Computed values

MACE-MPA-0 (machine-learned potential) predicts that Bi2 Cu1 In8 Ni1 [I4/mmm] has a polycrystalline shear wave velocity of 1.373 km/s and a Θ$_{D}$ (elastic) of 153.2 K.
rMS-RPBEl gives Ba1 Cu2 Hf1 Se4 [I222] a calculated band-gap energy of 1.58 eV.
HSE06 gives Ba1 Ga1 Pd1 Sr1 [R3m] (under 4 GPa pressure) a volume per atom of 31.4 Å^3/atom.
DD-RSH-CAM predicts that Ca1 Se3 Sr2 [P$\bar{3}$m1] has a calculated minimum direct energy gap of 4.300 eV.
HSE06 gives Ag1 Au5 Zn4 [C2/m] a calculated band-gap energy of 0.00 eV.
GAM predicts that Cd6 S3 Se2 Te1 [P1] has an effective mass of electrons of 0.09 m0.
r2SCAN predicts that As3 Ga7 N2 P2 [R3m] ((0001) biaxial strain, ε = -0.75%) (remark: without LO-TO splitting) has a highest phonon wavenumber at q = 0 (without LO–TO splitting) of 597 cm⁻¹.
SevenNet-l3i5 (machine-learned potential) predicts that Ag4 Sr1 [I4/mmm] (remark: without LO-TO splitting) has a highest phonon wavenumber at q = 0 (without LO–TO splitting) of 170 cm⁻¹.
RS-DDH gives S2 Te1 Zn3 [I$\bar{4}$m2] a calculated minimum direct energy gap of 2.157 eV.
HSE06 gives Cd1 P2 Rb4 [R$\bar{3}$m] a calculated minimum direct energy gap of 1.404 eV, a hole effective mass (harmonic mean over directions) of 2.064 m0, a Voigt–Reuss–Hill shear modulus of 7.18 GPa, a Young's modulus E in the Hill approximation of 18.58 GPa, a c$_{11}$ of 26.23 GPa and a c$_{12}$ of 9.68 GPa.
MS-B86bl gives Pb3 Se1 Sn2 Te4 [I4mm] (remark: doubtful: it includes the strain energy of another functional's geometry) an E$_{form}$ of -0.34 eV per atom.
PET-MAD-S 1.6 (machine-learned potential) predicts that Ca2Br3F [Pn-3m] has a highest Γ-point phonon frequency of the simulation cell of 259.4 cm⁻¹.
r2SCAN gives NaCu3SSe [P3m1] a min. optical phonon freq. at Γ (imag. as negative) of 46.35 cm⁻¹.
PET-OMat-S (machine-learned potential) predicts that Au1 Ni2 Pt1 Si2 [P3m1] has a min. optical phonon freq. at Γ (imag. as negative) of 75.45 cm⁻¹.
MACE-MPA-0 (machine-learned potential) predicts that HfZrTi2As2 [I4mm] has a Voigt–Reuss–Hill shear modulus of 79.21 GPa, a Young's modulus E in the Hill approximation of 204.0 GPa, a c$_{11}$ of 214.7 GPa, a c$_{12}$ of 132.7 GPa, a c$_{13}$ of 114.2 GPa and a c$_{33}$ of 299.3 GPa.
SevenNet-0 (machine-learned potential) predicts that Hg2MgSe2Te [Immm] has a bulk elastic modulus of 53 GPa.
PBEsol gives C1 Ge3 Si2 [I$\bar{4}$m2] ((001) biaxial strain, ε = +1%) a volume per atom of 18.1 Å^3/atom.
HSE06 gives ordered Mg$_{0.25}$Cd$_{0.75}$Se [Pmm2] a calculated minimum direct energy gap of 1.948 eV.
PBEsol+D3 predicts that K1 O2 Rb1 Tl2 [Cm] ((010) biaxial strain, ε = -0.8%) has a volume per atom of 23.4 Å^3/atom.
r2SCAN gives MgSc2GeO6 [P-3m1] (+0.8% biaxial strain in the (0001) plane) a lattice parameter a of 3.236 Å, a c-axis lattice parameter of 13.15 Å, a density of 3.940 g/cc, an average distance from each atom to its closest neighbor of 1.975 Å, a shortest O–neighbor distance in the first coordination shell of 1.887 Å and a first-shell O bond distance (max.) of 2.040 Å.
Experimentally, unstrained GaS (P63/mmc) has a thermal conductivity of 10 W/(m K) (single crystal, in the basal plane, 295 K, steady-state heat flow). rev-vdW-DF2 predicts that GaS [R-3m] (-1.5% uniaxial strain along [0001]) has a min. optical phonon freq. at Γ (imag. as negative) of 73.13 cm⁻¹, a directionally averaged lattice thermal conductivity κ$_{L}$ at 300 K of 18.66 W/mK, a lattice thermal conductivity κ$_{⊥}$ (normal to c) at 300 K of 26.32 W/mK and a mean phonon thermal conductivity κ$_{ph}$ at 300 K, excluding phonon-isotope scattering of 19.55 W/mK.
PET-MAD-S 1.6 (machine-learned potential) predicts that C-type Lu$_{2}$Si$_{2}$O$_{7}$ ((100) biaxial strain, ε = +1.5%) has an E$_{strained}$ − E$_{unstrained}$ of 3.686 meV atom⁻¹ and a mean biaxial stress (tension positive) of 3.104 GPa.
mBEEF predicts that La2 O2 Zn1 [I4/mmm] has an average DOS within approximately ±0.2 eV of the Fermi level of 0.584 states/eV per atom.
HSE06+D3(BJ) predicts that Hf2 Pt1 Te6 [P$\bar{3}$m1] has an average DOS within approximately ±0.2 eV of the Fermi level of 0.202 states/eV per atom.